First-principles data

YScMn4 (F-43m) | r2SCAN meta-GGA | net magnetization 0.0 μB per atom
PdAu2Cl4 (P-1, #2) | r²SCAN+rVV10 | mean atomic volume 23 Å^3/atom
HfSeS (P2_1/m, #11) | r²SCAN+rVV10 | energy to release solid Se 1.45 eV per Se atom | mass of selenium liberated in step 1 relative to initial sample mass 6.8 %
Na2GeTeO6 (P-31c, #163) | HSE06 hybrid DFT | calculated energy band gap 5.0 eV
RbSiON (Iba2, #45) | r2SCAN meta-GGA | net magnetization 0.0 μB per atom
V3Co2Si (Fd-3m, #227) | r2SCAN meta-GGA (remark: the magnetic order is undecided) | net magnetization 0.7 μB per atom
vanadyl molybdate (P4/n, #85) | r²SCAN+U | site magnetic moment (max.) 0.37 μB | min(E_non-FM) − EFM -29 meV per magnetic atom; vs experiment: ordered moment = 0.41 μB (for V, 2 K, neutron powder diffraction)
Be2PN3 (Cmc2_1, #36) | r2SCAN meta-GGA | crystal density 3.23 g/cm3 | E_hull (compound itself excluded from the hull) -164 meV atom⁻¹ | E_coh per atom 5.39 eV/atom
NbMn2 (P6_3/mmc, #194), no spin | r2SCAN meta-GGA | mean atomic volume 13 Å^3/atom
SrAlSn (P3m1) | r2SCAN meta-GGA | mean atomic volume 29 Å^3/atom
KInSn2Se6 (P1) | HSE06 hybrid DFT | calculated energy band gap 2.1 eV
Li3VO4·8H2O (P1) | evGW0 from r²SCAN | Eg^dir (evGW₀) 7.79 eV